Computed values

In experiments on LiCrSi2O6 (monoclinic pyroxene, low-temperature, P21/c), the ordered moment is 2.06 μB (powder, for Cr, neutron diffraction). According to r²SCAN+U, LiCrSi<sub>2</sub>O<sub>6</sub> pyroxene [C2/c] (remark: the magnetic order is undecided) has a maximum on-site magnetic moment of 2.40 μB, a μ<sub>0M</sub> of 0.00 T and an energy by which FM order is favored over the best competing order of 0.0 meV per magnetic atom.

At the r2SCAN meta-GGA level, a (01-11)-oriented Li<sub>2</sub>Sr<sub>2</sub>Mg<sub>15</sub> surface [R-3m] shows an E<sub>surf</sub> of 0.71 J/m2.

At the r2SCAN meta-GGA level, Lu<sub>3</sub>Sc [P6<sub>3</sub>/mmc] shows a compression modulus of 50 GPa.

According to HSE06 hybrid DFT, KZn4Sb3O12 [R3] has a calculated direct band gap of 3.86 eV.

In the lab, YAlO3 (Pnma) shows a formation enthalpy of -1813.4 kJ/mol (perovskite, 298 K). At the r²SCAN+U level, YAlO<sub>3</sub> [Pnma] shows a formation enthalpy of -3.73 eV atom⁻¹.

According to DFT (PBEsol), zinc-blende HgTe (temperature: 300) has a 4ph share of the total scattering rate of heat-carrying phonons in a PBEsol phonon BTE calculation at 300 K of 64.0 % and a Λ<sub>50</sub> (PBEsol phonon BTE, 300 K) of 92.1 nm.

At the r²SCAN+rVV10 level, Ag<sub>2</sub>GeS<sub>3</sub> [Cmc2<sub>1</sub>] shows a magnetic moment per atom of 0.00 μB/atom.

At the r²SCAN+U level, PtVO<sub>4</sub> [Cmmm] shows a density ρ of 8.29 g/cm^3 and an E<sub>compound</sub> − E<sub>competing</sub> phases of 6 meV per atom.

According to derived from AMSET without the carriers' screening of phonons (r²SCAN's bands fitted to HSE06's, with spin-orbit coupling), and from the phonons' Boltzmann equation (r²SCAN), Cu2ZnSiSe2S2 [P1] (temperature: 300, bands: hse06, carriers: holes, doping: 19) has a dimensionless figure of merit at 300 K, optimised over hole concentration, using the computed phonon thermal conductivity of 0.0482.

At the strained cells' levels (r²SCAN, without spin-orbit coupling) level, Cs<sub>2</sub>CdSnTe<sub>4</sub> [I-42m] shows a deformation potential Ξ of the conduction band of 1.0 eV.

According to Boltzmann equation in r²SCAN, SrMo<sub>2</sub>O<sub>4</sub>(AsO<sub>4</sub>)<sub>2</sub> [P2<sub>1</sub>/c] has a ratio of coherence conductivity κ<sub>c</sub> to total lattice thermal conductivity κ<sub>L</sub> at 300 K (BTE with the r2SCAN functional) of 24.42 %, a lattice thermal conductivity anisotropy ratio κ<sub>max</sub>/κ<sub>min</sub> at 300 K (BTE, r2SCAN) of 2.06, a lowest directional κ<sub>L</sub> at 300 K (r2SCAN, phonon BTE) of 1.13 W/(m·K), a mean ratio of phonon line width to phonon frequency at 300 K (DFT-BTE, r2SCAN) of 2.62 % and a mean phonon thermal conductivity at 300 K calculated with the r2SCAN functional of 1.62 W/(m·K).

At the r²SCAN, from the optical spectrum level, TbScAgGa3 [P3m1] shows an ω<sub>p</sub>,intra of 2.53 eV.